Computed values

DFT-LDA run on trigonal N3 Si2 Zr1 (space group P-3m1, no. 164) (remark: doubtful: it includes the strain energy of another functional's geometry) finished: heat of formation = -1.0 eV/atom
r2SCAN meta-GGA run on cubic barium magnesium sulfide BaMg₃S₄ (space group Pm-3m, no. 221) (remark: doubtful: it includes the strain energy of another functional's geometry) finished: heat of formation = -1.5 eV/atom
revTPSS run on rhombohedral Al1 C1 Hf1 N1 (space group R3m, no. 160) (remark: doubtful: it includes the strain energy of another functional's geometry) finished: heat of formation = -1.0 eV/atom
SCAN run on Cs2GeCl6 (space group Fm-3m) (remark: doubtful: it includes the strain energy of another functional's geometry) finished: heat of formation = -1.7 eV/atom [measured: formation enthalpy -1451 kJ/mol (single crystal, 298 K)]
GGA-PBE run on tetragonal strontium tungsten selenide SrWSe₄ (space group I4₁/a, no. 88) finished: heat of formation = -0.8 eV/atom
GGA-PBEsol run on tetragonal C2 Ge1 Si1 (space group P-4m2, no. 115) finished: heat of formation = 0.1 eV/atom
PET-OMAD-S (machine-learned potential) run on AuAlGa (space group F-43m), 1 + 1 superlattice finished: heat of formation = -0.3 eV/atom
DFT-LDA run on hexagonal lead sulfide PbS (space group P6₃/mmc, no. 194) finished: heat of formation = -0.6 eV/atom [measured: PbS (Fm-3m): formation enthalpy -100.4 kJ/mol (298 K)]
DFT-LDA run on hexagonal molybdenum boride MoB (space group P-6m2, no. 187) finished: heat of formation = 0.0 eV/atom [measured: MoB (I41/amd): formation enthalpy -103.9 kJ/mol (powder, 298 K)]
PET-OMAD-S (machine-learned potential) run on cubic Mo-Ru-Al compound MoRu₂Al (space group Fm-3m, no. 225) finished: heat of formation = -0.3 eV/atom
GGA-PBEsol run on tetragonal hafnium niobium carbide HfNbC₂ (space group P4/nmm, no. 129), periodic 2/2 multilayer finished: heat of formation = -0.8 eV/atom
GGA-PBE run on tetragonal magnesium zinc telluride MgZn₂Te₃ (space group I-4m2, no. 119) finished: heat of formation = -0.6 eV/atom
PET-OMAD-S (machine-learned potential) run on K4H3Cl (space group Pm-3m) finished: heat of formation = -0.6 eV/atom
rSCAN run on SrCa3O4 (space group Pm-3m) (remark: doubtful: it includes the strain energy of another functional's geometry) finished: heat of formation = -3.2 eV/atom
r2SCAN meta-GGA run on hexagonal Pd-Cu-Sn compound PdCu₂Sn (space group P-6m2, no. 187) finished: heat of formation = 0.1 eV/atom
GGA-PBEsol run on tetragonal Al4 As1 P3 (space group P-4m2, no. 115) finished: heat of formation = -0.5 eV/atom
LDA+SOC run on tetragonal zirconium silicide Zr₂Si (space group I4/mcm, no. 140) (remark: doubtful: it includes the strain energy of another functional's geometry) finished: heat of formation = -0.8 eV/atom [measured: formation enthalpy -50 kcal/mol (CuAl2 type, 298 K)]
PBE+rVV10L run on MoTaW2 (space group P4/mmm) finished: heat of formation = -0.1 eV/atom
PET-OMAD-S (machine-learned potential) run on rhombohedral Cd1 S1 Se1 Sn1 (space group R3m, no. 160) finished: heat of formation = -0.5 eV/atom
GGA-PBEsol run on hexagonal Ti-Ta-Cu compound TiTaCu₂ (space group P-6m2, no. 187) finished: heat of formation = 0.2 eV/atom
GGA-PBEsol run on tetragonal As1 B2 Sb1 (space group P-4m2, no. 115) finished: heat of formation = 0.2 eV/atom
r2SCAN meta-GGA run on trigonal Ga-Ni compound Ga₃Ni₂ (space group P-3m1, no. 164) (remark: doubtful: it includes the strain energy of another functional's geometry) finished: heat of formation = -0.4 eV/atom
GGA-PBE run on hexagonal tungsten nitride WN (space group P6₃/mmc, no. 194) finished: heat of formation = 0.2 eV/atom [measured: WN (δ, WC-type, P-6m2): formation enthalpy -24.5 kJ/mol (298 K)]
r2SCAN meta-GGA run on orthorhombic vanadium molybdenum nitride VMoN₂ (space group Pmm2, no. 25) finished: heat of formation = -0.9 eV/atom